With DFT-r2SCAN, we obtain for Nb₆PdTa₅ (Immm, no. 71) a cell volume per atom of 18 Å³ per atom.
With DFT-r2SCAN, we obtain for Ag₂Al₂Cu₃ (C2/m, no. 12) a cell volume per atom of 14 Å³ per atom.
With r2SCAN+D3(BJ)-ATM, we obtain for Mg3Y3Cu2Ga (P-62m) a cell volume per atom of 22 Å³ per atom.
With DFT-HSE06, we obtain for Br₂HK (I4/mcm, no. 140) a cell volume per atom of 29 Å³ per atom.
With DFT-HSE06, we obtain for BeS₄Zn₃ (Fmm2, no. 42) a cell volume per atom of 18 Å³ per atom.
Calculations on AlAu₃NiPd₃ (C2/c, no. 15) with DFT-r2SCAN yield a cell volume per atom of 15 Å³ per atom.
With DFT-PBEsol, we obtain for PRhSe (P2₁3, no. 198) a cell volume per atom of 16 Å³ per atom.
Calculations on HfNb₂Sb (Cmcm, no. 63) with DFT-PBEsol yield a cell volume per atom of 20 Å³ per atom.
With MACE-MPA-0 (machine-learned potential), we obtain for β-hafnium molybdate a cell volume per atom of 14 Å³ per atom.
With DFT-r2SCAN, we obtain for Na₂O₄PTl (I4̄2m, no. 121) a cell volume per atom of 14 Å³ per atom.
With PET-OMat-S+D3(BJ) (machine-learned potential), we obtain for CsLaTe2 (R-3m) a cell volume per atom of 42 Å³ per atom.
Calculations on B₂C₂Ca (I4/mcm, no. 140) with DFT-PBEsol yield a cell volume per atom of 10 Å³ per atom.
Calculations on CuIr₂Zn₃ (P2/m, no. 10) with vdW-DF-C09 yield a cell volume per atom of 13 Å³ per atom.
With r2SCAN+rVV10, we obtain for CoGe₂Ti₂ (P4/mbm, no. 127) a cell volume per atom of 14 Å³ per atom.
In experiments on Bi2Te2S (R-3m), the volume is 32.48 Å³/atom (diffraction). Calculations on Bi2Te2S (C2/m) with rev-vdW-DF2 yield a cell volume per atom of 32 Å³ per atom.
Calculations on Sc4AsPSe2 (P2/m) with DFT-r2SCAN yield a cell volume per atom of 20 Å³ per atom.
Calculations on Ru₂Ti₃W (P4/mmm, no. 123) with PET-OMAD-S (machine-learned potential) yield a cell volume per atom of 15 Å³ per atom.
With MACE-MPA-0 (machine-learned potential), we obtain for Ni5Ag3 (Fmmm) a cell volume per atom of 14 Å³ per atom.
Calculations on FeGa₅Ru₄ (P4/mmm, no. 123) with DFT-r2SCAN (remark: doubtful) yield a cell volume per atom of 13 Å³ per atom.
With DFT-HSE06, we obtain for Cd₄Se₃Te (R3m, no. 160) a cell volume per atom of 31 Å³ per atom.
With DFT-PBEsol, we obtain for PtV₄ (R3̄m, no. 166) a cell volume per atom of 13 Å³ per atom.
With DFT-PBEsol, we obtain for Cd₆Ru (Fm3̄m, no. 225) a cell volume per atom of 20 Å³ per atom.
Calculations on Nb₂PtS₄Se₂ (C2/m, no. 12) with r2SCAN+D3(BJ) yield a cell volume per atom of 20 Å³ per atom.
With DFT-PBEsol, we obtain for PbS2 (Pa-3) a cell volume per atom of 27 Å³ per atom.
With PET-MAD-S 1.6+D3(BJ) (machine-learned potential), we obtain for S₈Sn₃Zr (Cm, no. 8) a cell volume per atom of 23 Å³ per atom.
Calculations on Cs₄H₁₂Ni₂PdPt (C2/m, no. 12) with DFT-r2SCAN yield a cell volume per atom of 17 Å³ per atom.
With MACE-MPA-0 (machine-learned potential), we obtain for Ni₅Sc₄Y (P4/mmm, no. 123) a cell volume per atom of 17 Å³ per atom.
With r2SCAN+D4, we obtain for Al₄As₂CdP₂S (Pm, no. 6) a cell volume per atom of 22 Å³ per atom.
Calculations on LaSnZn (I4/mmm, no. 139) with DFT-r2SCAN yield a cell volume per atom of 26 Å³ per atom.
With DFT-PBEsol, we obtain for Ag₂InO₄Sc (P3̄m1, no. 164) a cell volume per atom of 14 Å³ per atom.
With HISS, we obtain for Al₃Co₃Hf₂Ru₃Zr (Imm2, no. 44) a cell volume per atom of 14 Å³ per atom.
Calculations on Ag₂SnZn₂ (P4/mbm, no. 127) with PET-OMAD-S (machine-learned potential) yield a cell volume per atom of 18 Å³ per atom.